Computed values

| compound | space group | case | functional | remark | calculated bandgap energy [eV] | experimental value |
|---|---|---|---|---|---|---|
| AuSn4InSb4 | P2 | at 4.5 GPa | WC | - | 0.00 | - |
| Ir2Si | I4/mmm, #139 | on the lattice of Pt2Si | r²SCAN | - | 0.00 | - |
| W2MoReSe8 | Imm2, #44 | - | r2SCAN+D3(BJ) | - | 0.00 | - |
| LiBi4Nb3O14 | C2/c | +1.5% shear strain between [001] and [010] | r²SCAN | - | 3.19 | unstrained LiBi4Nb3O14 (C2/c): band gap 3.0 eV (UV-visible spectra) |
| NiAgPd2In2 | P3m1, #156 | - | PBEsol | - | 0.00 | - |
| CsInCuSe2 | Cmme, #67 | - | r²SCAN | - | 0.00 | - |
| PtAg2Sn4 | C2/m, #12 | - | HSE06 | - | 0.00 | - |
| Cs2HfClBr5 | I4mm | - | TASK | - | 4.57 | - |
| Hf2ZrV3N6 | P-62m, #189 | - | HSE06 | - | 0.00 | - |
| In2SnTe | I-42d | - | r²SCAN | doubtful: the gap is so narrow that the bands may be crossed or inverted | 0.03 | - |
| MnCu2B4 | Immm, #71 | - | HSE06 | - | 0.00 | - |
| Ti2N2O | Cmc21, #36 | - | HSE06 | - | 3.26 | - |
| YZnPb | P63/mmc, #194 | -1.5% biaxial strain in the (11-20) plane | PBEsol | - | 0.00 | - |
| In2Al6Sb5As3 | P3m1, #156 | - | M06-SX | - | 0.47 | - |
| In2Ga2Te3Se3 | Cm, #8 | on the lattice of In2Ga2Te3S3 | evGW@r2SCAN | - | 1.29 | - |
| TiCoSi | Pnma | -2% uniaxial strain along [100] | vdW-DF3-opt2 | - | 0.00 | - |
| C10H12P2O4 | P-1 | - | LDA | - | 3.69 | - |
| C16H4Cl4N4 | P-1, #2 | - | SG4 | - | 1.66 | - |
| Pd3Ag2 | P4/mmm | +2% biaxial strain in the (001) plane | HSEsol | - | 0.00 | - |
| SrAl2ZrO6 | R32, #155 | - | QSGW | - | 6.43 | - |
| B2 CoGa | Pm-3m | +1.2% uniaxial strain along [001] | r2SCAN-L | - | 0.00 | - |
| Ca5Au4Tl | P4/mmm | - | r²SCAN | - | 0.00 | - |
| Co6Zn3Al2Ga | Cmmm, #65 | - | GAM | - | 0.00 | - |
| Y2Cu2S5 | P42/m, #84 | - | PBEsol | - | 0.00 | - |
| EuSe2 | Immm, #71 | - | OFR2 | - | 0.00 | - |
| CsKCuBrCl6 | I-4m2, #119 | - | HSE06 | doubtful: the cell may not be fully relaxed | 1.47 | - |
| In2Ga2SSe3 | Pm, #6 | -3.6% biaxial strain in the (001) plane | EV93 | - | 1.91 | - |
| As10Te3 | R-3m | at 6 GPa | HSE06+D3(BJ) | - | 0.00 | - |
| CdTiO3 | Pnma, #62 | - | HSE06 | - | 3.70 | band gap 2.8 eV (powder, diffuse reflectance) |
| Hf3TaS2Te5Se | Pm, #6 | - | LDA | - | 0.00 | - |
| NiAgAu2In2 | P3m1, #156 | - | r²SCAN | - | 0.00 | - |
| NpPd2Ge2 | I4/mmm | - | LDA | - | 0.00 | - |